Within r²SCAN-L, ScSe [#194] is found to have a V/N of 20.6 A^3/atom. In experiments on ScSe (Fm-3m), the volume is 20.09 Å³/atom (diffraction).
SrMnIrP2 [I-4m2] was studied in PBEsol, where its computed band-gap energy equals 0.00 eV.
Within HSE06+BSE, BeLiVO4 [I-4] (+1.5% biaxial strain in the (100) plane) is found to have a binding energy Eb of the lowest-energy direct exciton of 2.179 eV, an energy of the first bright exciton of 3.514 eV and a refractive index n at 589 nm with electron-hole interaction of 1.954.
LiAgSc2Se3Te [#1] was studied in LDA (remark: doubtful: it includes the strain energy of another functional's geometry), where its heat of formation equals -1.04 eV per atom.
MgNiIn [#107] was studied in r2SCAN, where its volumetric mass density equals 6.590 g/cm^3, its ⟨dNN⟩ equals 2.694 Å, its lattice parameter along the a axis equals 3.248 Å, its lattice constant c equals 9.448 Å and its ⟨d⟩ from the Ni site to its 14 NNs equals 2.941 Å.
Within r2SCAN, Mg2TiCu [I4/mmm] (on the lattice of Mg2ZrCu) is found to have a ⟨dNN⟩ of 2.803 Å and a ⟨d⟩ from the Ti site to its 4 NNs of 2.659 Å.
SrScGa2 [Amm2] was studied in PBEsol, where its mean density of states in a window of roughly ±0.2 eV centred on EF equals 0.691 states/eV per atom, its Fermi-surface average of vF equals 3.341 10⁵ m/s, its Voigt–Reuss–Hill shear modulus equals 25.36 GPa, its E_Hill equals 63.11 GPa, its ħω_p (directional average) equals 3.035 eV and its ρ × λ (directional average) equals 19.89 10⁻¹⁶ Ω m².
SiS2F5 [#12] was studied in r²SCAN+D3(BJ), where its mean density of states in a window of roughly ±0.2 eV centred on EF equals 0.152 states/eV per atom.
Within PBEsol, Sn5S2Se2Te [#160] (-2.4% (10-10) biaxial strain) is found to have a computed band-gap energy of 0.00 eV.
Within HSE06, CaMgPb [#62] is found to have a mean density of states in a window of roughly ±0.4 eV centred on EF of 0.107 states/eV per atom.
TiSiC2 [#156] (at 3 GPa) was studied in r2SCAN, where its computed lowest direct band-gap energy E_dir equals 1.227 eV.
Within r2SCAN, CuAl5 [#164] (same cell size and shape as AgAl5) is found to have a ⟨dNN⟩ of 2.743 Å and a ⟨d⟩ from the Cu site to its 12 NNs of 2.743 Å.
Within HSE06, HfZr3Ti2N6 [P-3m1] is found to have a computed band-gap energy of 0.00 eV.
Within BEEF-vdW, α-cristobalite SiO2 [#92] ((110) plane strained biaxially by +2%, remaining dimensions unchanged) is found to have a computed band-gap energy of 5.47 eV. In the lab, unstrained SiO2 (amorphous, fused silica) shows a band gap of 9.0 eV (298 K).
Al7AsSb6 [#160] was studied in PBEsol, where its CBM effective mass equals 0.12 mₑ.
Within HSE06, NaPt2S3 [R-3m] (remark: without LO-TO splitting) is found to have a highest Γ-point phonon frequency of 367 cm-1.
CaNiCuSi2 [I-4m2] was studied in PBEsol, where its mean density of states in a window of roughly ±0.2 eV centred on EF equals 0.499 states/eV per atom, its Voigt–Reuss–Hill shear modulus equals 58.51 GPa, its E_Hill equals 149.4 GPa, its C11 equals 196.8 GPa, its C12 equals 49.41 GPa and its C13 equals 81.33 GPa.
CuAl2-type FeGe2 (-0.8% uniaxial strain parallel to [001]) was studied in PBEsol, where its frequency of the lowest Γ-point optical mode (negative values denote imaginary frequencies) equals 145.5 cm-1.
Within PBEsol, Ca3SiO [Imma] (+2% biaxial strain in the (001) plane, other dimensions held) is found to have an energy relative to the unstrained structure of 7.664 meV per atom and a ⟨σ∥⟩ (tension positive) of 2.910 GPa.
Hf2N2Se [#71] was studied in WC (remark: doubtful: it includes the strain energy of another functional's geometry), where its energy relative to the P63/mmc phase equals 71.20 meV per atom.
ordered PtS0.25Se1.75 [#156] was studied in rVV10, where its bulk modulus B0 equals 54 GPa.
CuCN [#160] was studied in TASK, where its computed lowest direct band-gap energy E_dir equals 3.656 eV.
Within LDA, Bi2Sb2S2TeSe3 [#8] (remark: doubtful: it includes the strain energy of another functional's geometry) is found to have a heat of formation of -0.30 eV per atom.
Within LDA, RhSbSe [P213] is found to have a computed band-gap energy of 0.69 eV.
Within HSE06, CuAuCdGeS3Te [#1] (at 1 GPa) is found to have a computed lowest direct band-gap energy E_dir of 0.948 eV.
Within r2SCAN, wulfenite (PbMoO4) (at 9 GPa) is found to have a lattice parameter along the a axis of 5.321 Å, a lattice constant c of 11.50 Å, a volumetric mass density of 7.488 g/cm^3, a ⟨dNN⟩ of 1.893 Å, a d_min(Pb–first shell) of 2.510 Å and a largest Pb–ligand distance in the first coordination shell of 2.535 Å. Measurements on PbMoO4 (scheelite type, I41/a) at ambient pressure find a = 5.421, c = 12.104 Å. Measurements on PbMoO4 (scheelite, I41/a) at ambient pressure find a density of 6.92 g/cm³.
Within HISS, Ni3Au3Pd2 [C222] is found to have a magnetic moment per atom of 0.38 μB per atom.
CuSiO3 [#148] was studied in HSE06, where its magnetic moment per atom equals 0.20 μB per atom.
AgCuIn [I4mm] was studied in TM, where its mean density of states in a window of roughly ±0.2 eV centred on EF equals 0.240 states/eV per atom and its Fermi-surface average of vF equals 12.12 10⁵ m/s.
Y3ScHf4Ag4 [Cm] was studied in r2SCAN, where its mean density of states in a window of roughly ±0.4 eV centred on EF equals 0.781 states/eV per atom, its Γ-point frequency of the computational cell's topmost phonon branch equals 205.9 cm-1 and its mixing enthalpy with respect to Cmcm ScHfAg and Cmcm YHfAg equals 9.279 meV per atom.
BeAg2GeSe4 [#121] was studied in r2SCAN (remark: doubtful: the gap is so narrow that the bands may be inverted), where its direction-averaged hole mass mh (harmonic mean) equals 0.167 mₑ.
Within MACE-MPA-0 (machine-learned potential), Zr2MoAu [#225] is found to have a Voigt–Reuss–Hill shear modulus of 52.68 GPa, an E_Hill of 143.0 GPa, a C11 of 210.8 GPa, a C12 of 145.7 GPa, a C44 of 72.81 GPa and a VRH Poisson's ratio of 0.358.